{"formula": "Na₃B₂₀", "sg": "P2/m, #10", "case": "C-on-B substitution (site 2 of 6), 1/40 substitution", "xc": "PBEsol", "DOS within ~0.4 eV of EF [states/eV per atom]": 0.047}
{"formula": "Pt₇Ge", "sg": "Fm-3m, #225", "case": "neutral Pt-on-Ge antisite defect, supercell size: 32 atoms", "xc": "r2SCAN", "average outward relaxation of the first-neighbor shell around the defect [Å]": 0.032, "largest host-atom relaxation distance [Å]": 0.032}
{"formula": "ordered GaP₀.₅Sb₀.₅ (11-20) surface", "sg": "P3m1, #156", "case": "8.1 Å thick film", "xc": "r2SCAN", "electron affinity (EA) [eV]": 3.8}
{"formula": "PdNiGe", "sg": "P4/nmm, #129", "case": "Si-on-Ge substitution, 1/8 substitution", "xc": "r2SCAN", "DOS within ~0.4 eV of EF [states/eV per atom]": 0.208}
{"formula": "AsNbO₄", "sg": "P-1, #2", "case": "neutral Nb self-interstitial, 36-atom supercell, elemental reference states", "xc": "SOGGA", "remark": "doubtful: it includes the strain energy of another functional's geometry", "E_f [eV]": 0.6}
{"formula": "PbGe3", "sg": "P-4m2", "case": "neutral Pb interstitial, 32-atom cell, Ge-rich", "xc": "vdW-DF3-opt1", "remark": "doubtful: it includes the strain energy of another functional's geometry", "E_f [eV]": 0.4}
{"formula": "ScMnPd₆", "sg": "P4/mmm, #123", "case": "Cu-on-Mn substitution, 1/4 substitution", "xc": "SOGGA", "DOS within ~0.4 eV of EF [states/eV per atom]": 0.880, "spin polarization around the Fermi energy [%]": 1.74, "total magnetic moment per cell [μ_B]": 12.72, "maximum spin magnetic moment on a single atom [μ_B]": 3.897}
{"formula": "InBi (010) surface", "sg": "Pmmn, #59", "case": "14.1 Å thick film", "xc": "HSE06", "work function [eV]": 3.9}
{"formula": "ZrTaC₂", "sg": "P3m1, #156", "case": "Hf-on-Ta substitution (site 2 of 3), 1/9 substitution", "xc": "SG4", "DOS within ~0.4 eV of EF [states/eV per atom]": 0.264}
{"formula": "GaAlPSb", "sg": "P3m1, #156", "case": "neutral Al-on-Ga antisite defect (site 3 of 3), 48-atom supercell, elemental reference states", "xc": "r2SCAN", "E_f [eV]": -0.1}
{"formula": "Hf₂SnS₄Se₂", "sg": "Cm, #8", "case": "sheet, number of layers: 1", "xc": "HSE06+D3", "remark": "doubtful", "E_vac − E_VBM [eV]": 6.7}
{"formula": "hcp Co", "sg": "P63/mmc", "case": "(0001) surface, 6.0 Å film", "xc": "LDA (VWN)", "DOS within ~0.2 eV of EF [states/eV per atom]": 1.208, "spin polarization around the Fermi energy [%]": -72.02, "maximum spin magnetic moment on a single atom [μ_B]": 1.671}
{"formula": "Nd2O2S", "sg": "P-3m1", "xc": "sX-LDA", "maximum spin magnetic moment on a single atom [μ_B]": 2.680}
{"formula": "ordered Sr₀.₅Ca₀.₅Si₂", "sg": "P-3m1, #164", "case": "Cd-on-Ca substitution, 1/4 substitution", "xc": "vdW-DF-C09", "DOS within ~0.4 eV of EF [states/eV per atom]": 0.235}
{"formula": "kesterite Cu2ZnGeS4", "sg": "I-4", "case": "Sc substituting for Cu (site 1 of 2), 1 in 8", "expt.": "undoped Cu2ZnGeS4 (I-4): band gap = 2.25 eV (single crystal, spectroscopic ellipsometry at room temperature)", "xc": "PBEsol", "calculated largest gap near EF [eV]": 0.326, "calculated energy of the lowest unoccupied state relative to the highest occupied state [eV]": 0.000}
{"formula": "Zr2WTi2C5", "sg": "R3m", "case": "Hf substituting for Zr (site 1 of 2), 1 in 8", "xc": "MACE-MPA-0 (machine-learned potential)", "substitution energy [eV]": -0.4}